compound, symmetry, case, measured, method, remark, result
BaSrRu2O6, P4/mmm, -3% biaxial strain in the (001) plane, -, LDA, -, electronic density of states near the Fermi level (within about 0.2 eV) 0.880 states/eV per atom
cubic Cu2Te, -, at 6 GPa, -, PW91+SOC, doubtful, electronic density of states near the Fermi level (within about 0.2 eV) 0.046 states/eV per atom
FeCoNi2, R-3m, -0.5% biaxial strain in the (0001) plane, -, r2SCAN, -, electronic density of states near the Fermi level (within about 0.2 eV) 0.883 states/eV per atom; average Fermi velocity 3.594 10⁵ m/s; degree of spin polarisation around EF -70.61 %; largest on-site spin moment 2.768 μB
Sr2LaTaAs4, C2/m, -, -, r2SCAN, -, electronic density of states near the Fermi level (within about 0.2 eV) 0.151 states/eV per atom
FeNi, "Pm-3m, cubic", -, "Fe0.5Ni0.5 (alloy, Fm-3m): ordered moment = 2.54 μB (single crystal, for Fe, 300 K, disordered, neutron scattering)", r2SCAN, -, electronic density of states near the Fermi level (within about 0.2 eV) 1.291 states/eV per atom; degree of spin polarisation around EF -77.87 %; largest on-site spin moment 3.046 μB
Sn3Sb2, Pn-3m, "+2% biaxial strain in the (001) plane, other dimensions held", -, PBEsol, "doubtful: the k-mesh, or the interpolation on it, may be too coarse", electronic density of states near the Fermi level (within about 0.2 eV) 0.298 states/eV per atom
bcc Cu, -, -, -, PBE+D3(BJ), -, electronic density of states near the Fermi level (within about 0.2 eV) 0.287 states/eV per atom; average Fermi velocity 12.16 10⁵ m/s
Ta2NbSi6, C222, +0.8% biaxial strain in the (001) plane, -, PBE, -, electronic density of states near the Fermi level (within about 0.2 eV) 0.362 states/eV per atom; strain energy Es 2.241 meV/atom; average of the two in-plane principal stresses (tension taken as positive) 3.130 GPa
Ni, "Fm-3m, cubic", -, "ordered moment = 0.6 μB (fcc, for Ni, 0 K, neutron diffraction)", LDA, -, electronic density of states near the Fermi level (within about 0.2 eV) 1.596 states/eV per atom; average Fermi velocity 2.999 10⁵ m/s; degree of spin polarisation around EF -79.77 %; largest on-site spin moment 0.633 μB
ordered Ta0.5Nb0.5TeSe, -, 2D slab, -, WC, -, electronic density of states near the Fermi level (within about 0.2 eV) 0.788 states/eV per atom
Hg3P2, "Pn-3m, cubic", on the lattice of Hg3As2, -, PBE, -, electronic density of states near the Fermi level (within about 0.2 eV) 0.538 states/eV per atom
Hg, "P6/mmm, hexagonal", -0.8% uniaxial strain along [0001], -, PBE+D3, doubtful, electronic density of states near the Fermi level (within about 0.2 eV) 0.155 states/eV per atom
Fe, Fm-3m, -, -, PBEsol, doubtful, electronic density of states near the Fermi level (within about 0.2 eV) 1.629 states/eV per atom; average Fermi velocity 3.750 10⁵ m/s
AgCd, "Pm-3m, cubic", -, -, PBE+D3(BJ), -, electronic density of states near the Fermi level (within about 0.2 eV) 0.251 states/eV per atom; average Fermi velocity 14.57 10⁵ m/s
CrNiAs, "P-62m, hexagonal", -3.6% biaxial strain in the (0001) plane, "unstrained CrNiAs (P-62m): ordered moment = 1.25 μB (powder, for Cr, neutron diffraction)", LAK, -, electronic density of states near the Fermi level (within about 0.2 eV) 0.291 states/eV per atom; degree of spin polarisation around EF -0.04 %; largest on-site spin moment 3.351 μB
InSbSe3, -, 2D slab, -, r2SCAN, -, electronic density of states near the Fermi level (within about 0.2 eV) 0.216 states/eV per atom
AuCuSn8, "C222, orthorhombic", -, -, revPBE, -, electronic density of states near the Fermi level (within about 0.2 eV) 0.444 states/eV per atom
PbSiCSn, "P3m1, trigonal", -, -, PBEsol, "doubtful: the average over energy may be far from the value at the Fermi level itself, and can even change the other way", electronic density of states near the Fermi level (within about 0.2 eV) 0.290 states/eV per atom
C11b Hf2Cu, -, +0.8% biaxial strain in the (001) plane, -, LDA+SOC, -, electronic density of states near the Fermi level (within about 0.2 eV) 0.544 states/eV per atom; average Fermi velocity 3.744 10⁵ m/s
IrCo2Si6, "Immm, orthorhombic", -, -, PW91, -, electronic density of states near the Fermi level (within about 0.2 eV) 0.382 states/eV per atom
Al2AsN, "P4/mmm, tetragonal", -1.5% uniaxial strain along [100], -, r2SCAN, -, electronic density of states near the Fermi level (within about 0.2 eV) 0.111 states/eV per atom; strain energy Es 2.196 meV/atom; tension-positive uniaxial stress -3.483 GPa
fluorite-type NiSi2, -, at 4.5 GPa, -, r2SCAN, -, electronic density of states near the Fermi level (within about 0.2 eV) 0.266 states/eV per atom; average Fermi velocity 6.549 10⁵ m/s
KAs2, Fd-3m, -, -, PBEsol, doubtful, electronic density of states near the Fermi level (within about 0.2 eV) 0.776 states/eV per atom
V2SnPbH2, Pmm2, -, -, PBEsol, -, electronic density of states near the Fermi level (within about 0.2 eV) 0.902 states/eV per atom; degree of spin polarisation around EF 31.64 %; largest on-site spin moment 0.944 μB
VC, Fm-3m, on the lattice of TaC, -, PW91, -, electronic density of states near the Fermi level (within about 0.2 eV) 0.782 states/eV per atom; average Fermi velocity 3.624 10⁵ m/s; largest on-site spin moment 0.000 μB
Hf3NbN4, "Pm-3m, cubic", -, -, TPSS, -, electronic density of states near the Fermi level (within about 0.2 eV) 0.398 states/eV per atom
RuNiSi2, "P4/mmm, tetragonal", -, -, PBE, -, electronic density of states near the Fermi level (within about 0.2 eV) 0.370 states/eV per atom; average Fermi velocity 4.586 10⁵ m/s; isotropic shear modulus μ (Hill approximation) 70.32 GPa; E_Hill 190.3 GPa; elastic stiffness c11 319.5 GPa; elastic stiffness c12 158.8 GPa
TaNbC2, P3m1, on the lattice of TaNbN2, -, LDA, -, electronic density of states near the Fermi level (within about 0.2 eV) 0.627 states/eV per atom
Fe2Co5Pt3, "P3m1, trigonal", -, -, PW91, -, electronic density of states near the Fermi level (within about 0.2 eV) 1.129 states/eV per atom; degree of spin polarisation around EF -54.95 %; largest on-site spin moment 2.531 μB
TiSe2, -, 2D slab, -, PBE, -, electronic density of states near the Fermi level (within about 0.2 eV) 0.276 states/eV per atom; mean in-plane stiffness (2D Young's modulus) 58.84 N/m
SiSeCl2, "C2/m, monoclinic", -, -, LDA, doubtful, electronic density of states near the Fermi level (within about 0.2 eV) 0.146 states/eV per atom
B1 ZrN, -, -, -, WC, doubtful, electronic density of states near the Fermi level (within about 0.2 eV) 0.317 states/eV per atom